Calculated properties

r2SCAN+U run on CaLaFeO4 (space group I4mm, No. 107) finished: largest atomic moment = 3.84 μB, magnetisation = 0.00 T, lead of parallel spins over the best other order = -239 meV per magnetic atom
r²SCAN run on CaMn2Ge2 (space group I4/mmm, No. 139) finished: largest atomic moment = 3.68 μB, magnetisation = 0.00 T, size of the spin polarisation at Fermi level = 0.0 %, lead of parallel spins over the best other order = -186 meV per magnetic atom [measured: ordered moment = 2.7 μB (for Mn, 2 K, neutron diffraction)]